{"formula": "orthorhombic HgYCsSe₃", "sg": "Cmcm, #63", "case": "biaxially strained by +1% in the (001) plane", "xc": "HSE06@PBE", "theoretical energy gap [eV]": 2.29, "lab value": "unstrained HgYCsSe3 (orthorhombic, Cmcm): optical gap = 2.54 eV (single crystal, (001) face)"}
{"formula": "rhombohedral AlGa₂InO₆", "sg": "R3, #146", "xc": "GW (G₀W₀@PBE)", "theoretical energy gap [eV]": 4.41}
{"formula": "cadmium selenide", "case": "2D sheet", "xc": "HSE", "theoretical energy gap [eV]": 2.19}
{"formula": "rhombohedral RuBiO₃", "sg": "R3c, #161", "case": "biaxially strained by +1.6% in the (0001) plane", "xc": "r²SCAN", "theoretical energy gap [eV]": 0.00}
{"formula": "hexagonal Co₂Mg₉Ca", "sg": "P6/mmm, #191", "case": "-0.8% uniaxial deformation along [11̄00]", "xc": "GGA-PBEsol", "theoretical energy gap [eV]": 0.00}
{"formula": "trigonal ordered In₀.₅Ga₀.₅N", "sg": "P3m1, #156", "case": "-2% uniaxial deformation along [112̄0]", "xc": "PBE0@PBE", "theoretical energy gap [eV]": 1.90, "lab value": "In0.5Ga0.5N (alloy, wurtzite, P63mc): band gap = 1.75 eV (film, 295 K, optical absorption)"}
{"formula": "orthorhombic VNbHf₂O₈", "sg": "Cmm2, #35", "case": "-3% uniaxial deformation along [100]", "xc": "DFT-LDA", "theoretical energy gap [eV]": 0.00}
{"formula": "rhombohedral ScBiSnTe₄", "sg": "R3m, #160", "xc": "rev-vdW-DF2", "theoretical energy gap [eV]": 0.49}
{"formula": "monoclinic Cr₂Cl₅", "sg": "C2/c, #15", "xc": "HSE03", "theoretical energy gap [eV]": 1.46}
{"formula": "trigonal ordered Cd₀.₂₅Zn₀.₇₅S", "sg": "P3m1, #156", "xc": "HSE", "theoretical energy gap [eV]": 2.82, "lab value": "Cd0.25Zn0.75S (alloy, P63mc): band gap = 3.2 eV (film, optical absorption)"}
{"formula": "tetragonal LiNaAsPN₄", "sg": "I4̄, #82", "case": "+0.75% uniaxial deformation along [001]", "xc": "LAK", "theoretical energy gap [eV]": 4.86}
{"formula": "trigonal GaSrSiH", "sg": "P3m1, #156", "xc": "HSE06@PBE", "theoretical energy gap [eV]": 0.99}
{"formula": "CaBe2Ge2-type Pt₂SrAs₂", "case": "+1.5% uniaxial deformation along [100]", "xc": "GGA-PBEsol", "theoretical energy gap [eV]": 0.00, "lab value": "unstrained Pt2SrAs2 (CaBe2Ge2 type, P4/nmm): band gap = 0 eV (a metal, no gap)"}
{"formula": "Na5AuO2S", "sg": "P4/mmm", "xc": "PBE+D3", "theoretical energy gap [eV]": 1.92}
{"formula": "HfZrGeSiO8", "sg": "I-4", "xc": "HSE06@PBE", "theoretical energy gap [eV]": 6.12}
{"formula": "trigonal Al₂NP", "sg": "P3m1, #156", "case": "biaxially strained by -2.4% in the (0001) plane", "xc": "HSE", "theoretical energy gap [eV]": 0.00}
{"formula": "trigonal ordered Mg₀.₅Zn₀.₅Te", "sg": "P3m1, #156", "xc": "PBE+D3(BJ)", "theoretical energy gap [eV]": 1.39}
{"formula": "orthorhombic BTO", "case": "biaxially strained by -1.5% in the (010) plane", "xc": "GGA-PBE", "theoretical energy gap [eV]": 2.30, "lab value": "unstrained BaTiO3 (tetragonal, P4mm): band gap = 3.3 eV"}
{"formula": "trigonal GaInAsBi", "sg": "P3m1, #156", "case": "fixed GaInAsSb cell", "xc": "DFT-LDA", "theoretical energy gap [eV]": 0.00}
{"formula": "monoclinic ordered Si₁.₅Ge₁.₅N₄", "sg": "Pm, #6", "case": "biaxially strained by +0.5% in the (001) plane", "xc": "GGA-PBE", "theoretical energy gap [eV]": 3.02}
{"formula": "InAlN2", "sg": "P3m1", "xc": "PBEsol0", "theoretical energy gap [eV]": 2.72, "lab value": "Al0.5In0.5N (alloy, wurtzite, P63mc): optical gap = 2.56 eV (film, sputtered on sapphire, degenerate n-type 10^20-10^21 cm-3, Burstein-Moss shifted)"}
{"formula": "rhombohedral Nb₃Zr₂C₂N₃", "sg": "R3m, #160", "case": "12 GPa", "xc": "r2SCAN+rVV10", "theoretical energy gap [eV]": 0.00}
{"formula": "tetragonal InGaY₂N₄", "sg": "I4̄m2, #119", "xc": "AM05", "theoretical energy gap [eV]": 1.34}
{"formula": "orthorhombic ordered Ba₁.₅Sr₀.₅Bi", "sg": "Immm, #71", "case": "+1.5% biaxial (010) strain at constant perpendicular cell length", "xc": "DFT-LDA", "theoretical energy gap [eV]": 0.00}